Simulation summary

HfTa2Nb2C5 (Cm), +1.6% biaxial strain in the (001) plane by DFT-PBEsol (remark: doubtful) -> energy relative to the unstrained cell 12.34 meV/atom
cubic CsPbBr3 (Pm-3m) by WC -> calculated band gap 1.45 eV
Pb2ZrTiO6 (R3m) by SevenNet-l3i5+D3(BJ) (machine-learned potential) -> energy relative to the Pmm2 structure -1.78 meV/atom
Sb2Se3, isolated sheet by SCAN -> ionization energy 5.40 eV
HfPtS2Te2, isolated sheet, uniaxial strain of +2% in the sheet plane, transverse to the shortest primitive vector by DFT (r2SCAN) (remark: doubtful: the gap is so narrow that the bands may be crossed or inverted) -> calculated smallest direct gap 0.575 eV
Ti5CN4 (Immm), under uniaxial strain of -2.4% in the [001] direction by DFT (r2SCAN) -> calculated band gap 0.00 eV
BiSbSe3 (Pnma), under uniaxial strain of -1% in the [010] direction by DFT (LDA) -> volume 26.5 Å³ per atom
WMoS4, isolated sheet, ε_biax = +1% in plane by DFT-PBE -> electron affinity 4.27 eV
α-CsCl by DFT (LDA) -> static dielectric constant 7.3; vs experiment: static permittivity = 6.95
Pt2Ni2GeSi3 (Pm) by PET-OMat-S (machine-learned potential) (remark: without LO-TO splitting) -> highest zone-center phonon 387 cm⁻¹
MoS2, isolated sheet, +1% uniaxial strain along the shortest lattice vector, other dimensions fixed by Stillinger-Weber (force field) -> lowest optical phonon at the zone centre (negative if imaginary) 268.6 cm⁻¹
AlYO3 (P3m1) by DFT (LDA) (remark: without LO-TO splitting) -> highest zone-center phonon 733 cm⁻¹
CaZnAsF (P-6m2), pressurized to 6 GPa by DFT (r2SCAN) -> calculated band gap 1.06 eV
Pt2Ni2Ga3Al3 (Pm), ε_biax = -1.5% in the (001) plane by DFT-PBE -> volume 15.1 Å³ per atom
In3AsSb2 (I-4m2) by PBE+D3 -> volume 33.6 Å³ per atom
delta-WN by DFT-PBE -> mean Fermi velocity 6.974 10⁵ m/s
trigonal Se (P3221) by PET-MAD-S 1.6+D3(BJ) (machine-learned potential) (remark: doubtful: it relaxed to a cell whose proportions differ from the given one's by over 8%; without LO-TO splitting) -> highest zone-center phonon 219 cm⁻¹; vs experiment: highest zone-centre phonon = 233 cm⁻¹ (trigonal, vibrational spectroscopy)
BaSb2O6 (P-31m), in the SrSb2O6 lattice by PBE0@PBE -> calculated band gap 5.38 eV
In3GaP4 (R3m) by LAK -> hole mass (harmonic mean over directions) 0.246 m_e
LiCuHgI4 (P222) by DFT-PBEsol -> electron effective mass 0.20 electron masses
Cr3Si-type Nb3Sb by PET-OMAD-S (machine-learned potential) -> formation energy -0.33 eV per atom
MoSSe (P-6m2) by PBE+D3(BJ) -> electron effective mass 0.63 electron masses
CsHgBr3 (Pm-3m) by LAK -> volume 36.6 Å³ per atom; vs experiment: volume = 38.42 Å³/atom (diffraction)
Hf3ZrO8 (I-42m) by DFT-PBE (remark: without LO-TO splitting) -> highest zone-center phonon 692 cm⁻¹